Simulation summary

- RuGe (Pm-3m): LDA volume 13.2 Å³ per atom
- TaMoRhCu5 (Amm2), 1 + 1 superlattice: r²SCAN volume 13.2 Å³ per atom
- Ru₂Al₃ (No. 139): BEEF-vdW volume 13.8 Å³ per atom
- K2Na2PoTe (P4mm), 1 + 1 superlattice: PBEsol volume 35.3 Å³ per atom
- In2H2SeS (P1), 1 + 1 superlattice: r2SCAN+D3(BJ) volume 23.3 Å³ per atom
- ZrGeO₄ (zirconium germanate) (No. 141): MACE-MPA-0 (machine-learned potential) volume 12.2 Å³ per atom; vs experiment: ZrGeO4 (I41/a): volume = 10.41 Å³/atom (diffraction)
- CsAg₂BrCl₂ (No. 63): r²SCAN volume 32.0 Å³ per atom
- cubic perovskite strontium germanate: BEEF-vdW volume 11.6 Å³ per atom; vs experiment: SrGeO3 (C2/c): volume = 15.91 Å³/atom (293 K, diffraction)
- ordered YAgSi₀.₅Ge₀.₅ (No. 187), superlattice with a 1 + 1 repeat: AM05 volume 20.2 Å³ per atom
- CoVSe₃ (No. 11): r²SCAN volume 17.6 Å³ per atom
- CdHgZn4Se2Te4 (C222), 2 + 2 superlattice: HISS volume 25.6 Å³ per atom
- NpAlGa (No. 191), superlattice with a 1 + 1 repeat: MACE-MPA-0 (machine-learned potential) volume 18.9 Å³ per atom
- Ta₂Pd₅Ir₅ (No. 10), superlattice with a 1 + 1 repeat: PET-OMAD-S (machine-learned potential) volume 14.7 Å³ per atom
- Nb₂S₃ (No. 11): HSE06 volume 17.8 Å³ per atom
- Ta₄VW (No. 47), superlattice with a 1 + 1 repeat: PET-OMAD-S (machine-learned potential) volume 16.6 Å³ per atom
- SrNi₂GaSi (No. 129): r²SCAN volume 16.8 Å³ per atom